{"formula": "ordered CdS0.5Se0.5", "sg": "P3m1, no. 156", "case": "Cu-on-Cd substitution (Cu_Cd) (next to 1 S and 3 Se), 1 in every 18 substituted", "xc": "DFT (PBEsol)", "a-axis length [angstrom]": 4.180, "c lattice constant [angstrom]": 6.877, "average of the 4 shortest interatomic distances from the doping site [angstrom]": 2.366, "ΔV_atom/V_atom [%]": -1.992}
{"formula": "HfTiN2", "sg": "P4/mmm", "xc": "DFT (PBEsol)", "a-axis length [angstrom]": 3.095, "c lattice constant [angstrom]": 4.362}
{"formula": "YScInN3", "sg": "C2/m", "case": "Cd substituting for In (site 2 of 2), 25% Cd", "xc": "r2SCAN meta-GGA", "a-axis length [angstrom]": 10.44, "b [angstrom]": 4.719, "c lattice constant [angstrom]": 6.715, "average of the 6 shortest interatomic distances from the doping site [angstrom]": 2.485, "ΔV_atom/V_atom [%]": 0.556}
{"formula": "Cd2SeTe", "sg": "P-4m2", "case": "I substituting for Se, 1 in 8", "xc": "DFT (PBE)", "a-axis length [angstrom]": 4.589, "c lattice constant [angstrom]": 6.431, "average of the 4 shortest interatomic distances from the doping site [angstrom]": 3.122, "ΔV_atom/V_atom [%]": 2.840}
{"formula": "ZrWN2", "sg": "P-6m2", "xc": "DFT (PBEsol)", "a-axis length [angstrom]": 3.640, "c lattice constant [angstrom]": 4.381}
{"formula": "Ti2CuAl", "sg": "P4/mmm, no. 123", "case": "Pb-on-Al substitution (Pb_Al), with 12.5% lead", "xc": "DFT (PBEsol)", "a-axis length [angstrom]": 2.792, "c lattice constant [angstrom]": 15.40, "average of the 12 shortest interatomic distances from the doping site [angstrom]": 2.876, "ΔV_atom/V_atom [%]": 1.742}
{"formula": "NbNiAl2", "sg": "I-4m2, no. 119", "case": "Ta-on-Nb substitution (Ta_Nb), with 11.1% tantalum", "xc": "DFT (PBEsol)", "a-axis length [angstrom]": 3.778, "c lattice constant [angstrom]": 8.071, "average of the 12 shortest interatomic distances from the doping site [angstrom]": 2.718, "ΔV_atom/V_atom [%]": -0.035}
{"formula": "MgAg2La", "case": "(110)-oriented film, thickness ≈ 10 Å, indices referred to the ordered cell", "xc": "DFT (PBEsol)", "a-axis length [angstrom]": 5.046, "b [angstrom]": 7.136, "average nearest-neighbor distance [angstrom]": 2.901, "thickness d from the bottommost to the topmost atom [angstrom]": 8.140}
{"formula": "MgZn2O3", "sg": "P31m, no. 157", "xc": "DFT (PBEsol)", "a-axis length [angstrom]": 5.633, "c lattice constant [angstrom]": 5.178}
{"formula": "Ga4P3As", "sg": "P-4m2", "case": "Zn substituting for Ga (next to 2 As and 2 P), 1 in 16", "xc": "DFT-LDA", "a-axis length [angstrom]": 3.836, "c lattice constant [angstrom]": 10.96, "average of the 4 shortest interatomic distances from the doping site [angstrom]": 2.356, "ΔV_atom/V_atom [%]": -0.284}
{"formula": "LaAl2Pb2", "sg": "P-3m1", "xc": "DFT (PBE)", "a-axis length [angstrom]": 4.965, "c lattice constant [angstrom]": 6.795, "crystal density [g/cc]": 6.952, "average nearest-neighbor distance [angstrom]": 2.983, "shortest interatomic contact [angstrom]": 2.886}
{"formula": "Ni4TiSiO8", "sg": "F-43m, no. 216", "xc": "DFT (PBEsol)", "a-axis length [angstrom]": 8.147, "crystal density [g/cc]": 5.389, "average nearest-neighbor distance [angstrom]": 1.823, "average distance from Ni to its 6 nearest neighbors [angstrom]": 2.044}
{"formula": "Ge2SiN4", "sg": "Pm, no. 6", "case": "S-on-N substitution (S_N) (site 4 of 8), 1 in every 16 substituted", "xc": "DFT (PBEsol)", "a-axis length [angstrom]": 7.843, "b [angstrom]": 3.113, "c lattice constant [angstrom]": 8.146, "average of the 3 shortest interatomic distances from the doping site [angstrom]": 2.211, "ΔV_atom/V_atom [%]": 4.635}
{"formula": "ordered WSe1.5Te0.5", "sg": "Pmn21, no. 31", "case": "I-on-Se substitution (I_Se) (site 1 of 3), with 8.33% iodine", "xc": "PBE+D3(BJ)", "a-axis length [angstrom]": 3.338, "b [angstrom]": 13.23, "c lattice constant [angstrom]": 5.769, "average of the 3 shortest interatomic distances from the doping site [angstrom]": 2.797, "ΔV_atom/V_atom [%]": 1.319}
{"formula": "CoNiSi4", "sg": "Pmmn", "xc": "DFT (PBEsol)", "a-axis length [angstrom]": 3.767, "b [angstrom]": 5.341, "c lattice constant [angstrom]": 7.545}
{"formula": "InGa2AlO6", "sg": "R3, no. 146", "case": "Zn-on-In substitution (Zn_In), 1 in every 4 substituted", "xc": "DFT (PBE)", "a-axis length [angstrom]": 5.112, "c lattice constant [angstrom]": 13.78, "average of the 6 shortest interatomic distances from the doping site [angstrom]": 2.163, "ΔV_atom/V_atom [%]": -1.083}
{"formula": "IrCuAl2", "sg": "Cmme", "case": "under +1.2% of biaxial strain in the (010) plane (on the ordered crystal's own axes)", "xc": "DFT (PBEsol)", "a-axis length [angstrom]": 5.127, "b [angstrom]": 7.990, "c lattice constant [angstrom]": 5.263, "expt.": "IrCuAl2 (Cmme): a = 5.065 Å (X-ray powder diffraction, on the paper's own axes)"}
{"formula": "Ga2AsBi", "sg": "R3m", "case": "Te substituting for As, 1 in 13", "xc": "DFT-LDA", "a-axis length [angstrom]": 4.216, "c lattice constant [angstrom]": 20.75, "average of the 4 shortest interatomic distances from the doping site [angstrom]": 2.749, "ΔV_atom/V_atom [%]": 1.500}
{"formula": "Ge3N4", "sg": "P31c, no. 159", "case": "S-on-N substitution (S_N) (site 3 of 4), 1 in every 16 substituted", "xc": "r2SCAN meta-GGA", "a-axis length [angstrom]": 8.451, "c lattice constant [angstrom]": 5.976, "average of the 3 shortest interatomic distances from the doping site [angstrom]": 2.229, "ΔV_atom/V_atom [%]": 6.159}
{"formula": "Ge7Si", "sg": "R3", "xc": "DFT (PBEsol)", "a-axis length [angstrom]": 9.752, "c lattice constant [angstrom]": 5.993}
{"formula": "Al5GaN6", "sg": "P31m", "xc": "DFT (PBEsol)", "a-axis length [angstrom]": 5.409, "c lattice constant [angstrom]": 5.025}
{"formula": "Mg2PtO4", "sg": "Imma, no. 74", "case": "Ag-on-Mg substitution (Ag_Mg) (4-fold site), 1 in every 8 substituted", "xc": "DFT-LDA", "a-axis length [angstrom]": 5.919, "b [angstrom]": 6.113, "c lattice constant [angstrom]": 8.538, "average of the 4 shortest interatomic distances from the doping site [angstrom]": 2.127, "ΔV_atom/V_atom [%]": 2.513}
{"formula": "Cd2GaTaP4", "sg": "Pmm2, no. 25", "xc": "DFT (PBEsol)", "a-axis length [angstrom]": 3.938, "b [angstrom]": 8.004, "c lattice constant [angstrom]": 5.824}
{"formula": "MoSe2", "case": "isolated sheet", "xc": "DFT (PBEsol)", "a-axis length [angstrom]": 3.267, "average nearest-neighbor distance [angstrom]": 2.515, "thickness d from the bottommost to the topmost atom [angstrom]": 3.329, "average distance from Se to its 3 nearest neighbors [angstrom]": 2.515}
{"formula": "HfNb8N9", "sg": "Imm2, no. 44", "case": "near configuration", "xc": "r2SCAN meta-GGA", "a-axis length [angstrom]": 8.718, "b [angstrom]": 8.718, "c lattice constant [angstrom]": 10.38, "shortest Hf–Hf distance [angstrom]": 2.929}
{"formula": "ScInAl2N4", "sg": "I-4, no. 82", "case": "-1% biaxial strain in the (001) plane", "xc": "DFT (PBEsol)", "a-axis length [angstrom]": 4.640, "c lattice constant [angstrom]": 9.199}
{"formula": "TiNbB2", "sg": "Amm2, no. 38", "xc": "DFT (PBE)", "a-axis length [angstrom]": 3.100, "b [angstrom]": 3.292, "c lattice constant [angstrom]": 8.660, "crystal density [g/cc]": 6.101, "average nearest-neighbor distance [angstrom]": 2.113, "shortest interatomic contact [angstrom]": 1.841}
{"formula": "SnSi2O6", "sg": "C222, no. 21", "xc": "DFT-LDA", "a-axis length [angstrom]": 5.182, "b [angstrom]": 9.476, "c lattice constant [angstrom]": 5.846, "crystal density [g/cc]": 3.134, "average nearest-neighbor distance [angstrom]": 1.644, "average distance from Si to its 4 nearest neighbors [angstrom]": 1.611}
{"formula": "W3MoO12", "sg": "P4", "xc": "DFT (PBEsol)", "a-axis length [angstrom]": 5.217, "c lattice constant [angstrom]": 7.935}
{"formula": "Mg3CdZn2O6", "sg": "P3m1, no. 156", "case": "Al-on-Zn substitution (Al_Zn) (site 1 of 2), 1 in every 6 substituted", "xc": "DFT (PBE)", "a-axis length [angstrom]": 3.341, "c lattice constant [angstrom]": 16.03, "average of the 4 shortest interatomic distances from the doping site [angstrom]": 1.822, "ΔV_atom/V_atom [%]": -0.508}
{"formula": "ScZnAlO4", "sg": "Imma, no. 74", "xc": "DFT-LDA", "a-axis length [angstrom]": 5.789, "b [angstrom]": 5.993, "c lattice constant [angstrom]": 8.339, "crystal density [g/cc]": 4.622, "average nearest-neighbor distance [angstrom]": 1.941, "average distance from Zn to its 4 nearest neighbors [angstrom]": 1.972}
{"formula": "Hf6ZrInN8", "sg": "I4/mmm, no. 139", "xc": "DFT (PBEsol)", "a-axis length [angstrom]": 6.391, "c lattice constant [angstrom]": 9.039}